Computed values

Task: estimate the MS-PBEl result for Pd₅Y₂SiGe (space group P4mm).
Answer: calculated electronic band gap 0.00 eV

Q: What does DFT-HSE06 give for a (100) slab of Hf-Rh-Ni-Zn compound HfRhNiZn (space group I-4m2) (film 8.1 angstroms in thickness)?
A: The calculated electronic band gap is 0.00 eV.

Q: What does HSE03 give for Sc₃AlO (scandium aluminum oxide) (space group Pmmm)?
A: The calculated electronic band gap is 0.00 eV.

Task: estimate the mBEEF result for a (11-20) slab of Ta₃AsP₂ (space group P-6m2) (film 9.9 angstroms in thickness).
Answer: calculated electronic band gap 0.00 eV

In the lab, CuBS2 (I-42d) shows a band gap of 3.61 eV (powder, UV-Vis diffuse reflectance).
Q: What does DFT-HSE06 give for CuBS₂ (space group I-42d)?
A: The calculated electronic band gap is 2.83 eV.

Task: estimate the DFT-HSE06 result for K₂AgAuC₄ (potassium silver gold carbide) (space group Pmmm).
Answer: calculated electronic band gap 3.27 eV

Task: estimate the DFT-r2SCAN result for a (110) slab of ordered Mg₀.₅Zn₀.₅Sc (space group P4mm) (film 4.4 angstroms in thickness).
Answer: calculated electronic band gap 0.00 eV

Task: estimate the DFT-HSE06 result for a (100) slab of PdCs₂I₂Cl₄ (space group I4/mmm) (film 8.0 angstroms in thickness).
Answer: calculated electronic band gap 2.76 eV

Q: What does DFT (LDA) give for a (100) slab of Ge₂Si (space group Cmc2₁) (hydrogen-terminated film, 11.8 Å thick)?
A: The calculated electronic band gap is 0.98 eV.

Task: estimate the DFT-r2SCAN result for a (10-10) slab of Ta-Pd-Al compound Ta₂PdAl₃ (space group P6₃/mmc) (film 8.9 angstroms in thickness).
Answer: calculated electronic band gap 0.00 eV

Q: What does HSEsol give for a (100) slab of YAuCuSi₂ (yttrium gold copper silicide) (space group I-4m2) (film 10.1 angstroms in thickness)?
A: The calculated electronic band gap is 0.00 eV.

Task: estimate the LDA (VWN) result for a sheet of SnGeIn4Te8 (space group C2/m) (1 layer) (remark: doubtful: the cells may differ in a second way, such as a distortion that only some of them made, so their differences needn't come from the stated change).
Answer: calculated electronic band gap 0.00 eV

Task: estimate the DFT-PBEsol result for the (100) surface of CaNi2O5 (space group Pmmn) (8.9 Å film) (remark: doubtful: the cells may be in different spin or electronic states, so their differences needn't come from the stated change).
Answer: calculated electronic band gap 0.00 eV

Q: What does OFR2 give for a (0001) slab of Pd₃NiSb₈ (palladium nickel antimonide) (space group R-3) (film 11.1 angstroms in thickness)?
A: The calculated electronic band gap is 0.00 eV.

Task: estimate the HISS result for a (110) slab of FrK₂As (francium potassium arsenide) (space group Fm-3m) (film 11.7 angstroms in thickness).
Answer: calculated electronic band gap 0.56 eV

Task: estimate the DFT-HSE06 result for a (100) film of Mg3La2Pd2 (about 14 Å thick (on the ordered crystal's own axes)).
Answer: calculated electronic band gap 0.00 eV

Task: estimate the MS0 result for a slab cut parallel to the (0001) plane of iron (approximately 8 Å thick, with In on the outermost Fe sites).
Answer: calculated electronic band gap 0.00 eV

When bulk Zn2SiO4 (willemite, R-3) is measured, the band gap is 5.4 eV.
Q: What does DFT-HSE06 give for the (100) surface of Zn2SiO4 (space group I-42m) (9.4 Å film)?
A: The calculated electronic band gap is 4.20 eV.

Q: What does DFT-HSE06 give for a (100) slab of MgRu₂Ge₂ (magnesium ruthenium germanide) (space group I4/mmm) (film 6.3 angstroms in thickness)?
A: The calculated electronic band gap is 0.00 eV.

Task: estimate the HSE06+D3(BJ) result for a free-standing 2D crystal of neptunyl fluoride (space group R-3m) (3 monolayers).
Answer: calculated electronic band gap 3.57 eV

Q: What does HSE12 give for a free-standing 2D crystal of Sn₂Te₃ (tin telluride) (space group Pnma) (1-layer)?
A: The calculated electronic band gap is 0.60 eV.

Q: What does HSEsol give for the (11-20) surface of AuInSb (space group P3m1) (6.1 Å film)?
A: The calculated electronic band gap is 0.00 eV.

Task: estimate the PBEsol+DMFT result for the Zr-V-Fe-W compound Zr₄V₃Fe₃W₂ (space group R-3m).
Answer: calculated electronic band gap 0.00 eV

Q: What does HSEsol give for a free-standing 2D crystal of HfZrNbS₆ (hafnium zirconium niobium sulfide) (space group P312) (1-layer)?
A: The calculated electronic band gap is 0.00 eV.

Task: estimate the TASK result for SrCa₂Mg₃O₆ (strontium calcium magnesium oxide) (space group C2/m).
Answer: calculated electronic band gap 6.15 eV

Q: What does DFT-r2SCAN give for a (10-10) slab of Zr-Ni-Zn compound Zr₂NiZn₃ (space group P6₃/mmc) (film 13.2 angstroms in thickness)?
A: The calculated electronic band gap is 0.00 eV.

Q: What does DFT-HSE06 give for Li₂BeGe (lithium beryllium germanide) (space group Imm2)?
A: The calculated electronic band gap is 0.61 eV.

Task: estimate the DFT-HSE06 result for the (100) surface of ScPd2Cu (space group I4/mmm) (10.1 Å film).
Answer: calculated electronic band gap 0.00 eV

Q: What does DFT-r2SCAN give for Mn₂FeV₃Ge₂N₂ (space group Fmm2)?
A: The calculated electronic band gap is 0.00 eV.

Task: estimate the DFT-r2SCAN result for Cd₃S₂Te (space group Fdd2).
Answer: calculated electronic band gap 1.19 eV

Task: estimate the DFT-HSE06 result for a (100) slab of TiWSiGe₃ (space group C2) (film 10.5 angstroms in thickness).
Answer: calculated electronic band gap 0.00 eV

Q: What does DFT-PBEsol give for a (110) slab of V-Rh-Ga compound VRh₂Ga (space group P4/mmm) (film 7.9 angstroms in thickness)?
A: The calculated electronic band gap is 0.00 eV.